How well do first-principles methods describe SnCl4·8H2O (C2/c)?

### Volume
| source | value | notes |
|---|---|---|
| r2SCAN+rVV10 | 11.05 Å³/atom | calculated |
| lab | 11.94 Å³/atom | 200 K, diffraction |